Calculated properties

formula, symmetry, system, theory, remark, result, observed
trigonal Li2Be2SbAs, "P3m1, #156", -, r²SCAN, -, D_calc 4.17 g/cm^3; signed distance to the hull of all other phases (positive above) 51 meV atom⁻¹; E_coh 3.11 eV/atom, -
cubic Sr3ThN3H, "Pm-3m, #221", -, HSE06, -, computed band gap 1.81 eV, -
ZnInPS, P-421m, -, HSE06, -, mean atomic volume 22.8 Å³/atom, -
orthorhombic LiCaCd, "Imm2, #44", -, "r2SCAN, from the optical spectrum", -, conduction-electron plasma energy 4.68 eV, -
AgNb2S4, P3m1, -, "r2SCAN, from the optical spectrum", -, conduction-electron plasma energy 2.38 eV, -
InSeCl, P21/m, -, r2SCAN+rVV10, -, m_e* 0.48 mₑ, -
C15 YRh2, -, -, r²SCAN, -, formation energy -0.78 eV/atom, formation enthalpy = -196 kJ/mol (by direct-synthesis calorimetry)
NaI, P63/mmc, -, "r2SCAN, of the electrons alone, at long wavelengths", -, n_max − n_min 0.061; real part of the refractive index 1.642, NaI (Fm-3m): refractive index = 1.775 (undoped)
orthorhombic Dy3GaS6, "Cmc2_1, #36", -, r²SCAN, -, formation energy -2.02 eV/atom, -
tetragonal CsRb2OBr, "P4/mmm, #123", -, r2SCAN+rVV10, -, mean atomic volume 33.8 Å³/atom, -
Cu3P, P63/mmc, -, r²SCAN, -, total magnetic moment per atom 0.00 Bohr magnetons per atom, -
tetragonal TaReTcSb, "P4/nmm, #129", -, r2SCAN+rVV10, -, D_calc 15.04 g/cm^3; signed distance to the hull of all other phases (positive above) 219 meV atom⁻¹; E_coh 6.44 eV/atom; N(E_F) 0.11 per eV per atom, -
Sr3GaN3, P63/m, -, "a calculation of effective masses (r2SCAN on HSE06's structure, without spin-orbit coupling)", -, average hole effective mass 1.94 mₑ; electron effective mass for density of states calculations 0.25 mₑ; electron effective mass in the lightest direction 0.20 mₑ; effective electron mass m_n* in the direction of largest mass 0.43 mₑ; splitting between the lowest and next conduction bands at the conduction band minimum 1.48 eV; hole DOS mass 5.41 mₑ, -
La2OsI2, R-3m, -, rev-vdW-DF2, -, total magnetic moment per atom 0.00 Bohr magnetons per atom, -
half-Heusler ScRhTe, -, -, optB86b-vdW, -, mean atomic volume 20.6 Å³/atom, -
demicheleite-(I) (BiSI), -, -, rev-vdW-DF2, -, formation energy -0.41 eV/atom, "formation enthalpy = -121.7 kJ/mol (powder, 298 K, EMF of concentration cells)"
BaPtO2, Cmcm, -, r²SCAN, -, mean atomic volume 19.4 Å³/atom, -
rhombohedral YThAs2, "R-3m, #166", -, "phonons alone in r2SCAN, at 300 K", -, "electron λ_mfp (300 K, r2SCAN) 10.5 nm", -
tetragonal K2AgPS4, "I-4, #82", "gap: HSE06, wavelength: 1064, thickness: 500", "r2SCAN with independent particles and HSE06's gap, where absorption reaches 1 per μm", "by direct transitions alone, 0.44 eV above the indirect gap", E(α = 1 μm⁻¹) 3.74 eV, -
rhombohedral Pb2SbI, "R-3m, #166", -, r2SCAN+rVV10, -, mean atomic volume 35.6 Å³/atom, -
orthorhombic Sr2SnTe3, "Imm2, #44", -, r²SCAN, -, total magnetic moment per atom 0.00 Bohr magnetons per atom, -
rhombohedral CaGeTe2, "R-3m, #166", -, r2SCAN+rVV10, -, electron effective mass for density of states calculations 1.07 mₑ; electron effective mass in the lightest direction 0.27 mₑ; effective electron mass m_n* in the direction of largest mass 0.83 mₑ; splitting between the lowest and next conduction bands at the conduction band minimum 0.00 eV; hole DOS mass 1.04 mₑ; hole effective mass in the lightest direction 0.75 mₑ, -
tetragonal Li5Mn2O2F5, "I4/mmm, #139", -, r2SCAN+U, -, maximum local magnetic moment 4.14 μB; μ_0M_s 0.00 T; E(lowest non-FM order) − E(FM) -74 meV per magnetic atom, -
rhombohedral LiCaAl4, "R-3m, #166", -, r²SCAN, -, formation energy -0.19 eV/atom, -